Computed values

SevenNet-l3i5+D3(BJ) (machine-learned potential) run on cubic perovskite KMgF₃ (remark: without LO-TO splitting) finished: maximum zone-center phonon frequency (no LO-TO splitting) = 457 cm^-1; vs lab value: highest zone-centre phonon = 456.7 cm⁻¹ (single crystal, infrared reflectivity at room temperature)
MACE-MPA-0 (machine-learned potential) run on TaTiRu₂ in P4/mmm (remark: without LO-TO splitting) finished: maximum zone-center phonon frequency (no LO-TO splitting) = 269 cm^-1
PBEsol run on TeSnO4 in Cmmm (remark: without LO-TO splitting) finished: maximum zone-center phonon frequency (no LO-TO splitting) = 651 cm^-1
r2SCAN+rVV10 run on SnPbO2 in P4mm, -1.5% biaxial strain in the (001) plane (remark: without LO-TO splitting) finished: maximum zone-center phonon frequency (no LO-TO splitting) = 484 cm^-1
PET-MAD-S 1.6 (machine-learned potential) run on YSc in P6̄m2, biaxial ε∥ = -1.2%, (0001) plane (remark: without LO-TO splitting) finished: maximum zone-center phonon frequency (no LO-TO splitting) = 162 cm^-1
PBE run on BN in F4̄3m, at 1.5 gigapascals (remark: without LO-TO splitting) finished: maximum zone-center phonon frequency (no LO-TO splitting) = 1033 cm^-1; vs lab value: BN (zinc blende, F-43m) at ambient pressure: highest zone-centre phonon = 1055 cm⁻¹ (UV Raman)
PBEsol run on LuScSi₂O₇ in C2 (remark: without LO-TO splitting) finished: maximum zone-center phonon frequency (no LO-TO splitting) = 1079 cm^-1
PBE run on CaAl₂TiO₆ in R32 (remark: without LO-TO splitting) finished: maximum zone-center phonon frequency (no LO-TO splitting) = 784 cm^-1
PBEsol run on SrPbTi2O6 in P4mm (remark: without LO-TO splitting) finished: maximum zone-center phonon frequency (no LO-TO splitting) = 774 cm^-1
SevenNet-l3i5 (machine-learned potential) run on AgTiS₂ in R3m (remark: without LO-TO splitting) finished: maximum zone-center phonon frequency (no LO-TO splitting) = 333 cm^-1
PBEsol run on ordered Ge₀.₂₅Si₀.₇₅ in P4̄m2 (remark: without LO-TO splitting) finished: maximum zone-center phonon frequency (no LO-TO splitting) = 487 cm^-1; vs lab value: Ge0.25Si0.75 (diamond-type random alloy, Fd-3m): highest zone-centre phonon = 502 cm⁻¹ (film, 300 K, Raman scattering)
GFN1-xTB (tight binding) run on WSSe, 2D form, biaxial strain ε∥ = -1.2% (remark: without LO-TO splitting) finished: maximum zone-center phonon frequency (no LO-TO splitting) = 428 cm^-1
PBE+D3(BJ) run on HfTaSSe₃ in P3m1 (remark: without LO-TO splitting) finished: maximum zone-center phonon frequency (no LO-TO splitting) = 336 cm^-1
PBE run on GaRu3C in Pm-3m (remark: without LO-TO splitting) finished: maximum zone-center phonon frequency (no LO-TO splitting) = 529 cm^-1
MACE-MPA-0 (machine-learned potential) run on NaZn2Ge2 in I4/mmm, +2% uniaxial strain along [001], other dimensions held (remark: without LO-TO splitting) finished: maximum zone-center phonon frequency (no LO-TO splitting) = 213 cm^-1
PBEsol run on orthorhombic perovskite BaTiO₃, +1.5% (010) biaxial strain, out-of-plane dimension fixed (remark: without LO-TO splitting) finished: maximum zone-center phonon frequency (no LO-TO splitting) = 529 cm^-1; vs lab value: unstrained BaTiO3 (Amm2): highest zone-centre phonon = 532 cm⁻¹ (Raman scattering)